DFT results

crystal & space group & measured & functional & cell volume per atom [Å^3/atom] \\
\hline
K2NiF4 & I4/mmm & volume 15.06 Å³/atom (diffraction) & GGA-PBE & 15.7 \\
Cs$_5$K$_2$Fe$_2$F$_{11}$ & Cm, #8 & - & r²SCAN+U & 20.3 \\
AuXeF$_3$ & Cm, #8 & - & r²SCAN+D4 & 20.5 \\
K$_2$CuSbSe$_4$ & C2, #5 & - & r²SCAN+rVV10 & 29.1 \\
Lu$_2$CuSi$_3$ & Fmmm, #69 & - & GGA-PBE & 17.7 \\
elpasolite Cs$_2$NaLaI$_6$ & - & - & HSEsol & 47.4 \\
MoBe$_{12}$ & I4/mmm, #139 & - & r²SCAN & 8.4 \\
ordered K$_{0.5}$Na$_{1.5}$O & I$\bar{4}$2d, #122 & - & HSE & 16.1 \\
ordered Hg$_{0.5}$Cd$_{0.5}$O & Cm, #8 & Hg0.5Cd0.5O (C2/m): volume 15.04 Å³/atom (diffraction) & r²SCAN & 15.8 \\
K$_2$NaSbS$_3$ & Cc, #9 & - & r²SCAN & 27.9 \\
RbGaBr$_3$ & Fm$\bar{3}$m, #225 & - & rev-vdW-DF2 & 32.2 \\
MgNiSb & I4/mmm, #139 & - & r²SCAN+rVV10 & 19.5 \\
Lu$_2$BeC$_2$ & I4/mmm, #139 & - & r²SCAN & 14.1 \\
Na4LiAu3O4 & Fmm2 & - & r²SCAN & 16.4 \\
Ra(N$_3$)$_2$ & C2/m, #12 & - & r²SCAN & 18.2 \\
NiCr$_2$SiO$_6$ & P$\bar{1}$, #2 & - & r²SCAN+U & 9.9 \\